Calculated properties

K2TiP2 (space group P-4m2) was studied in r²SCAN, where its clamped-ion permittivity ε_∞ computed with the r2SCAN functional equals 9.17.
Within r²SCAN, K2SbCl6 (space group P-1) is found to have a clamped-ion permittivity ε_∞ computed with the r2SCAN functional of 3.23.
Sc2Al4O9 (space group P-3c1) was studied in r²SCAN, where its clamped-ion permittivity ε_∞ computed with the r2SCAN functional equals 3.59.
CsTlCl3 (space group Fm-3m) was studied in r²SCAN, where its clamped-ion permittivity ε_∞ computed with the r2SCAN functional equals 4.42.
BaO2 (space group P63/mmc) was studied in r²SCAN, where its clamped-ion permittivity ε_∞ computed with the r2SCAN functional equals 2.92.
Cs2HgGeTe4 (space group I-42m) was studied in r²SCAN, where its clamped-ion permittivity ε_∞ computed with the r2SCAN functional equals 6.82.
NaLi2BeAlS4 (space group P21) was studied in r²SCAN, where its clamped-ion permittivity ε_∞ computed with the r2SCAN functional equals 3.61.
Within r²SCAN, RbBiF6 (space group R-3) is found to have a clamped-ion permittivity ε_∞ computed with the r2SCAN functional of 2.22.
Within r²SCAN, KCaBi (space group P4/nmm) is found to have a clamped-ion permittivity ε_∞ computed with the r2SCAN functional of 6.15.
Cd4Ga3Al5S16 (space group I-4) was studied in r²SCAN, where its clamped-ion permittivity ε_∞ computed with the r2SCAN functional equals 4.88.
Within r²SCAN, Sr2ZnO2Br2 (space group I4/mmm) is found to have a clamped-ion permittivity ε_∞ computed with the r2SCAN functional of 3.77.
NaClO4·H2O (space group C2/c) was studied in r²SCAN, where its clamped-ion permittivity ε_∞ computed with the r2SCAN functional equals 2.10.
Within r²SCAN, perovskite LuGaO3 (space group Pnma) is found to have a clamped-ion permittivity ε_∞ computed with the r2SCAN functional of 4.21.
Within r²SCAN, Na8P2Se (space group Immm) is found to have a clamped-ion permittivity ε_∞ computed with the r2SCAN functional of 5.66.
Within r²SCAN, FrAuO2 (space group Cmcm) is found to have a clamped-ion permittivity ε_∞ computed with the r2SCAN functional of 3.43.
InVO4 (space group Cmcm) was studied in r²SCAN, where its clamped-ion permittivity ε_∞ computed with the r2SCAN functional equals 3.89.
ZrIBr (space group R3m) was studied in r²SCAN, where its clamped-ion permittivity ε_∞ computed with the r2SCAN functional equals 10.41.
Within r²SCAN, RbK2As7 (space group P-1) is found to have a clamped-ion permittivity ε_∞ computed with the r2SCAN functional of 5.22.
Within r²SCAN, Rb2Be3(CN2)4 (space group C2) is found to have a clamped-ion permittivity ε_∞ computed with the r2SCAN functional of 2.75.
low-cristobalite AlPO4 (space group C2221) was studied in r²SCAN, where its clamped-ion permittivity ε_∞ computed with the r2SCAN functional equals 2.11. In experiments on AlPO4 (P3221), the electronic permittivity is 2.35 (along c, optical value quoted from Weber's handbook).
Within r²SCAN, BaAg2SiSe4 (space group I222) is found to have a clamped-ion permittivity ε_∞ computed with the r2SCAN functional of 6.61.
Within r²SCAN, Lu2GeO5 (space group C2/c) is found to have a clamped-ion permittivity ε_∞ computed with the r2SCAN functional of 3.54.
K3P7 (space group R3m) was studied in r²SCAN, where its clamped-ion permittivity ε_∞ computed with the r2SCAN functional equals 4.09.
Within r²SCAN, Cu2WO4 (space group Fmm2) is found to have a clamped-ion permittivity ε_∞ computed with the r2SCAN functional of 6.96.
Pt6S5Br2 (space group I-4m2) was studied in r²SCAN, where its clamped-ion permittivity ε_∞ computed with the r2SCAN functional equals 10.04.
ordered Cs0.5Rb0.5F (space group R-3m) was studied in r²SCAN, where its clamped-ion permittivity ε_∞ computed with the r2SCAN functional equals 2.20.
CuSbS2 (space group Pnma) was studied in r²SCAN, where its clamped-ion permittivity ε_∞ computed with the r2SCAN functional equals 12.05.
Within r²SCAN, TlCaBr3 (space group Pnma) is found to have a clamped-ion permittivity ε_∞ computed with the r2SCAN functional of 3.69.
Zn3Ta2O8 (space group C2/c) was studied in r²SCAN, where its clamped-ion permittivity ε_∞ computed with the r2SCAN functional equals 4.16.
Within r²SCAN, LiAgIn2Te4 (space group I-4) is found to have a clamped-ion permittivity ε_∞ computed with the r2SCAN functional of 7.72.
Within r²SCAN, RbYTe4 (space group P4/nbm) is found to have a clamped-ion permittivity ε_∞ computed with the r2SCAN functional of 8.83.
Within r²SCAN, ordered Cs0.8Rb0.2Au (space group P4/m) is found to have a clamped-ion permittivity ε_∞ computed with the r2SCAN functional of 5.42.